DFT results

PBE gives the (110) surface of CrB4 in Immm (9.7 Å film) (remark: doubtful: it includes the strain energy of another functional's geometry) an E_surf of 2.34 J/m^2.

r2SCAN gives B2 cobalt monoaluminide(110) in Pm-3m, no. 221 (6.0 Å thick film) an E_vac − EF of 4.87 eV.

LDA gives orthorhombic Ti₂ZrNbO₈ in C222, no. 21 (remark: doubtful) an average volume per atom of 12.2 Å³/atom.

Experiment gives ScN (Fm-3m) a formation enthalpy of -75 kcal/mol (298 K). PW91 gives rock salt scandium mononitride in Fm-3m, no. 225 (remark: doubtful: it includes the strain energy of another functional's geometry) a ΔEf of -1.97 eV/atom.

As measured, PdS2 (Pbca) has a formation enthalpy of -19 kcal/mol. r2SCAN gives pyrite-type palladium disulfide in Pa-3, no. 205 (remark: doubtful: it includes the strain energy of another functional's geometry) a ΔEf of -0.29 eV/atom.

HSE06@PBE gives monoclinic PtPdSe₂S₂ in P2₁/c, no. 14 a computed largest Eg near the Fermi energy of 0.979 eV and a computed energy separation between the highest filled and lowest empty states of 0.979 eV.

r2SCAN+rVV10 predicts that the (100) surface of Ga2Al3Sb5 in C2 (19.4 Å film) has an electron affinity (EA) of 4.11 eV.

When HfN (Fm-3m) is measured, the shear modulus is 141 GPa (isotropic average), the Young's modulus is 530 GPa (fcc), the C11 is 679 GPa (rock salt), the C12 is 119 GPa (rock salt) and the C44 is 150 GPa (295 K, neutron scattering). WC predicts that B1 hafnium mononitride has a mean density of states in a window of roughly ±0.4 eV centred on EF of 0.299 states/eV per atom, a G_VRH of 163.8 GPa, a Young's modulus (Voigt–Reuss–Hill average) of 412.7 GPa, an elastic tensor component C11 of 614.0 GPa, an elastic tensor component C12 of 122.8 GPa and an elastic tensor component C44 of 124.2 GPa.

PBE0@PBE gives tetragonal Ba₄In₂S₅Te₂(100) in P4/mbm, no. 127 (8.5 Å thick film) an electron affinity (EA) of 2.24 eV.

HSE06 gives trigonal Ge₅Si(11-20) in P3m1, no. 156 (H-terminated 4.0 Å slab) a computed Eg^dir of 2.801 eV.

revPBE+D3(BJ) predicts that P substituting for O in hexagonal LiO in P63/mmc (1 in 16) (remark: doubtful: it includes the strain energy of another functional's geometry) has a substitution energy E_sub of 3.66 eV.

PET-OMat-S (machine-learned potential) predicts that hexagonal NbFe₆Ge₆(10-11) in P6/mmm, no. 191 (3.8 Å thick film) has an E_surf of 1.23 J/m^2.

PBE+U predicts that a sheet of Cr4O4Br3Cl has a computed band-gap energy of 1.46 eV.

PBEsol predicts that the (11-20) surface of MgReN2 in P63/mmc (7.2 Å film) has a mean density of states in a window of roughly ±0.2 eV centred on EF of 0.498 states/eV per atom.

PBE gives CrB-type YGe(010) in Cmcm, no. 63 (5.4 Å thick film) an E_vac − EF of 2.66 eV.

r2SCAN gives ε-Cu₃Sn(100) in Pmmn, no. 59 (8.5 Å thick film) a mean density of states in a window of roughly ±0.2 eV centred on EF of 0.314 states/eV per atom.

PBEsol+D3(BJ) predicts that an isolated sheet of rhombohedral bismuth triselenide in R-3m, no. 166 (thickness 1 layer) has an electron affinity (EA) of 4.86 eV.

LDA predicts that hexagonal Mg₅Pb(10-10) in P-62m, no. 189 (9.6 Å thick film) has an E_vac − EF of 3.61 eV.

r2SCAN gives TiNbO4 in Cm a ΔEf of -3.05 eV/atom.

WC gives orthorhombic CoNi₃B₂ in Fmm2, no. 42 a mean density of states in a window of roughly ±0.2 eV centred on EF of 0.722 states/eV per atom, a spin polarization around the Fermi energy of -15.03 % and a maximum site-projected spin moment of 0.551 Bohr magnetons.

PBE+D3(BJ) predicts that the neutral hydrogen vacancy in trigonal Sr₂MgH₆ in P-3m1, no. 164 (cell size N_atoms = 27) has a maximum site-projected spin moment of 0.036 Bohr magnetons.

When MgO (Fm-3m) is measured, the ionisation energy is 6.7 eV (MIES). PBE+D3 predicts that the (110) surface of MgO in Fm-3m (10.5 Å film) has an IP of 4.66 eV.

r2SCAN predicts that the (11-20) surface of B2NP in R3m (7.2 Å film) has a computed band-gap energy of 0.44 eV.

PBEsol predicts that rhombohedral zinc silicon nitride(11-20) in R3m, no. 160 (7.6 Å thick film) has a mean nearest-neighbour distance of 1.761 Å, a film thickness measured between the outermost atomic centers of 6.834 Å and a separation of the closest pair of atoms of 1.639 Å.

HSEsol gives the (0001) surface of MoSn2 in P6222 (9.8 Å film) (remark: doubtful) an E_vac − EF of 4.01 eV.

MACE-MPA-0+D3(BJ) (machine-learned potential) predicts that rhombohedral CdZn₂In₂O₆ in R3m, no. 160 has an elastic tensor component C44 of 27.65 GPa and a ν (Hill average) of 0.381.

PBE gives Li2O in Fm-3m a computed Eg^dir of 5.539 eV.

LAK predicts that a sheet of Mo2WTe6 (remark: doubtful: it includes the strain energy of another functional's geometry) has a ΔEf of -0.09 eV/atom.

PBE predicts that zinc blende cadmium(II) sulfide(110) in F-43m, no. 216 (18.5 Å thick film) (remark: doubtful: it includes the strain energy of another functional's geometry) has an E_surf of 0.36 J/m^2.

Experiment gives ZrN (Fm-3m) a work function of 3.9 eV. PBEsol gives rock salt zirconium mononitride(001) (15.9 Å thick film) (remark: doubtful: the k-mesh, or the interpolation on it, may be too coarse) an E_vac − EF of 2.37 eV.

MACE-MPA-0+D3(BJ) (machine-learned potential) gives the neutral tin vacancy (site 1 of 2) in monoclinic HfSn₂GeO₈ in Pm, no. 6 (24-site supercell, all Δμ = 0 relative to the elemental phases) a formation energy E_f of 11.75 eV.

As measured, Ni (Fm-3m) has a mean surface energy of 2.28 J/m² (crystal-vapor). PBEsol gives nickel(110) (3.7 Å thick film) an E_surf of 2.66 J/m^2.